Calculated properties

| Crystal | Symmetry | Case | Functional | Result | lab value |
|---|---|---|---|---|---|
| Ni2In5 | C2/m, monoclinic | - | OFR2 | density of states within about 0.2 eV of the Fermi level 0.496 states/eV per atom | - |
| barium aluminum niobate | Fm-3m, cubic | - | GGA-PBEsol | static dielectric constant 25.6 | - |
| MoReTe4 | P-6m2 | - | mBEEF | magnetic moment 0.14 μB/atom | - |
| tin telluride | Pnma, orthorhombic | -0.5% uniaxial strain along [010] | r2SCAN+rVV10 | volume 32.4 Å³/atom | unstrained SnTe (Fm-3m): volume = 31.11 Å³/atom (diffraction) |